Calculated properties

CBr2Se4 (Pna21), +0.75% uniaxial strain along [010]
functional: HSE06+D3
computed minimum vertical band gap: 2.684 eV
E_strain: 0.016 meV per atom
uniaxial stress (+ tensile, − compressive): 0.047 GPa

La3 Lu1 O9 Sc2 (P3m1)
functional: WC
remark: doubtful: it includes the strain energy of another functional's geometry
formation energy per atom: -3.5 eV per atom

I3 La1, two-dimensional (2D) nanosheet
functional: EV93
EA: 3.3 eV

Cu2 S2 Se1 Si1 (Cc)
functional: SOGGA
m_e*: 0.17 m_e

C1 Te2 (Pbcn), at a pressure of 1.5 GPa
functional: rVV10
average volume per atom: 30 A^3/atom

Al1 Cu1 S2 (P42/m), constrained to the CuAlSe2 lattice
functional: PBE0-1/3
computed minimum vertical band gap: 5.925 eV
experimental value: unstrained Al1 Cu1 S2 (chalcopyrite, I-42d): band gap 3.5 eV (direct)

V2Sn (Cmcm)
functional: PBEsol
average volume per atom: 15 A^3/atom

Cu2 Rb2 S4 Ti1 (P42/mcm), +1% isotropic strain within the (001) plane
functional: r2SCAN
average volume per atom: 23 A^3/atom
experimental value: unstrained Cu2 Rb2 S4 Ti1 (P42/mcm): volume 22.95 Å³/atom (153 K, diffraction)

AgF2 (Immm), +4.5% biaxial strain in the (010) plane
functional: r2SCAN+D3(BJ)
remark: doubtful
unit-cell parameter b: 4.143 Å

Sn1 V2 W3 (Cmmm)
functional: PBEsol+DMFT
computed E_g: 0.0 eV

ordered Hf2Zr0.5Ti0.5N2O3 (Cm)
functional: M06-2X
computed minimum vertical band gap: 6.724 eV
median energy of optical transitions: 11.92 eV

Ni1 Sc3 Zn2 (P-3m1)
functional: MS-B86bl
computed E_g: 0.0 eV

N2 Y1 Zr1 (P4/mmm)
functional: PET-OMat-S (machine-learned potential)
K_0: 191 GPa

CoPt2Ni (P4/mmm)
functional: PBEsol+DMFT
largest long-lived d-shell local moment in the paramagnetic state: 1.199 μB
highest instantaneous on-site magnetic moment of the d electrons: 1.762 μB
quasiparticle mass renormalisation: 2.289

Mg1 Pt6 Ta1 (P4/mmm)
functional: HSE06
K_0: 238 GPa

Y3SiN (Pm-3m)
functional: r2SCAN
Poisson's ratio (Hill): 0.224
speed of sound (longitudinal, polycrystalline): 6.220 km s⁻¹
S-wave velocity of the polycrystalline material: 3.709 km s⁻¹
Debye temperature derived from elastic moduli: 445.5 K

wurtzite InSb (P63mc)
functional: PET-MAD-S 1.6 (machine-learned potential)
average volume per atom: 35 A^3/atom
experimental value: InSb (F-43m): volume 34.12 Å³/atom (diffraction)

Co2 Mo3 Nb4 (P-3m1)
functional: r2SCAN
density of states within about 0.2 eV of the Fermi energy: 0.781 states/eV per atom
spin polarization around the Fermi energy: 37.66 %
highest spin moment of any atom: 1.652 μB

Co2 Fe2 Ni3 (Cm)
functional: r2SCAN
magnetization M: 1.6 μ_B/atom

Au1 La1 (P63/mmc), constrained to the LaPt lattice
functional: LDA
density of states within about 0.2 eV of the Fermi energy: 1.209 states/eV per atom
average Fermi velocity: 3.124 10⁵ m/s

CoAg2Cu2Al5 (Cm)
functional: r2SCAN
formation energy per atom: -0.2 eV per atom

Ca1 O2 Pb1 S2 Zn2 (P3m1)
functional: vdW-DF-cx
remark: doubtful
directionally averaged hole effective mass (harmonic mean): 0.524 m_e

Bi1 O1 Sc3 (Pm-3m)
functional: PBEsol
frequency of the lowest Γ-point optical mode (negative values denote imaginary frequencies): 131.3 cm-1

Bi1 S3 Sc1 (R3c), +1% isotropic strain within the (0001) plane
functional: r2SCAN
E_strain: 1.490 meV per atom
mean in-plane stress σ_∥ (positive = tensile): 1.049 GPa

C2H6N10O2 (P-1), at a pressure of 1.5 GPa
functional: HSE06+D3
lattice constant a: 4.680 Å
unit-cell parameter b: 5.815 Å
density: 2.010 g/cm3
average nearest-neighbor distance: 1.206 Å
minimum first-shell distance around C: 1.328 Å
longest center-to-vertex distance in the C coordination polyhedron: 1.428 Å
experimental value: C2H6N10O2 (P-1): a = 4.751, b = 5.91, c = 6.702 Å (single crystal, 298 K, single-crystal X-ray diffraction, on the paper's own axes)

Nb1 W1 (Cmmm)
functional: vdW-DF3-opt2
computed E_g: 0.0 eV

Al4Ni3Ag (P-4m2), +0.8% uniaxial strain along [001]
functional: EAM (force field)
E_strain: 0.185 meV per atom
uniaxial stress (+ tensile, − compressive): 0.515 GPa

K2TiBr4I2 (C2/m)
functional: PET-OMat-S (machine-learned potential)
average volume per atom: 38 A^3/atom

Ca1 In1 La1 Li1 (P42/mmc)
functional: PET-MAD-S 1.6 (machine-learned potential)
configurational energy (F-43m ordering taken as zero): 14.93 meV per atom

Ag2CdZn3Ga2S8 (P1), at 8 GPa
functional: revPBE0
computed E_g: 3.8 eV

CsGeBr3 (P4/mmm)
functional: PET-OMAD-S (machine-learned potential)
average volume per atom: 33 A^3/atom

Sc2RuPd (Fm-3m)
functional: vdW-DF-C09
elastic constant C44: 57.17 GPa
Poisson's ratio (Hill): 0.328
speed of sound (longitudinal, polycrystalline): 5.418 km s⁻¹
S-wave velocity of the polycrystalline material: 2.744 km s⁻¹
Debye temperature derived from elastic moduli: 359.7 K